At the DFT-r2SCAN level, Ta<sub>2</sub>W<sub>3</sub>Al<sub>2</sub> (R-3m) shows a K<sub>0</sub> of 215 GPa.

At the r2SCAN+D3(BJ) level, Li (Im-3m) shows a K<sub>0</sub> of 14 GPa. Experimentally, it has a bulk modulus of 11.6 GPa (experimental value quoted from Kittel's table).

According to vdW-DF3-opt1, Cs<sub>2</sub>KAsF<sub>6</sub> (Fm-3m) has a K<sub>0</sub> of 40 GPa.

At the MEAM (force field) level, Pd<sub>2</sub>Cu<sub>13</sub> (P-1) shows a K<sub>0</sub> of 150 GPa.

According to PET-MAD-S 1.6 (machine-learned potential), CaCuAsF (P4/nmm) has a K<sub>0</sub> of 72 GPa.

At the PET-MAD-S 1.6 (machine-learned potential) level, Li<sub>2</sub>RaSiSe<sub>4</sub> (I-42m) (constrained to the Li<sub>2</sub>RaGeSe<sub>4</sub> lattice) shows a K<sub>0</sub> of 31 GPa.

At the SG4 level, CdHg<sub>5</sub>S<sub>2</sub>Te<sub>4</sub> (P3m1) shows a K<sub>0</sub> of 44 GPa.

At the DFT-r2SCAN level, LaAsO<sub>3</sub> (R3m) shows a K<sub>0</sub> of 49 GPa.

According to PET-OMat-S (machine-learned potential), Cu6MgGe (P4/mmm) has a K<sub>0</sub> of 114 GPa.

According to DFT-HSE06, Ru<sub>2</sub>CoSi (F-43m) (remark: doubtful: the cell is unstable against strain in DFT) has a K<sub>0</sub> of 229 GPa.

At the DFT-PBEsol level, Sc<sub>2</sub>BiSe (Pmmn) shows a K<sub>0</sub> of 75 GPa.

According to SevenNet-0 (machine-learned potential), Zn2PbSe4 (I-42m) (on the lattice of Zn2SnSe4) has a K<sub>0</sub> of 33 GPa.

At the PET-OMat-S (machine-learned potential) level, inverse Heusler Ti<sub>2</sub>FeGa (F-43m) shows a K<sub>0</sub> of 136 GPa.

At the DFT-r2SCAN level, HfCr<sub>4</sub>Zn<sub>3</sub> (P4/mmm) (constrained to the HfCr<sub>4</sub>Al<sub>3</sub> lattice) shows a K<sub>0</sub> of 118 GPa.

At the SevenNet-0 (machine-learned potential) level, HfTi<sub>2</sub>Zn<sub>2</sub>Al<sub>2</sub> (C2/m) shows a K<sub>0</sub> of 103 GPa.

At the SevenNet-0 (machine-learned potential) level, Hf<sub>3</sub>Co<sub>2</sub>Cu<sub>3</sub> (P-62m) (remark: doubtful: it relaxed to a cell whose proportions differ from the given one's by over 8%) shows a K<sub>0</sub> of 111 GPa.

At the DFT-r2SCAN level, CoGe (P6/mmm) shows a K<sub>0</sub> of 178 GPa.

According to PET-OMat-S (machine-learned potential), SrFeSn<sub>2</sub>Ge (I4mm) has a K<sub>0</sub> of 58 GPa.

According to PET-OMAD-S (machine-learned potential), Nb<sub>6</sub>Re (R-3) has a K<sub>0</sub> of 172 GPa.

According to DFT-PBEsol, La<sub>4</sub>InSbSe<sub>2</sub> (P2/m) has a K<sub>0</sub> of 61 GPa.

According to PET-MAD-S 1.6 (machine-learned potential), Hf<sub>3</sub>Ti<sub>2</sub>In<sub>3</sub> (Immm) has a K<sub>0</sub> of 94 GPa.

According to DFT-HSE06, Ba2Al2O5 (P4/mmm) (at 20 GPa) has a K<sub>0</sub> of 222 GPa.

According to SevenNet-0 (machine-learned potential), CrIr<sub>2</sub> (I4/mmm) has a K<sub>0</sub> of 278 GPa.

At the DFT-r2SCAN level, Zr<sub>5</sub>IrGa<sub>2</sub> (I4/mmm) shows a K<sub>0</sub> of 125 GPa.